K-Ni-In compound KNi₂In₉ (space group P6/mmm), +2% (112̄0) biaxial strain
functional: DFT-PBEsol
cell parameter a: 8.795 Å
c-axis lattice parameter: 4.391 Å
crystallographic density Dx: 6.839 g/cc
mean nearest-neighbor separation: 2.808 Å
d_min(K–first shell): 3.816 Å
longest K bond length in the first coordination shell: 4.398 Å
measured: unstrained KNi2In9 (P6/mmm): a = 8.791, c = 4.238 Å (293 K, diffraction)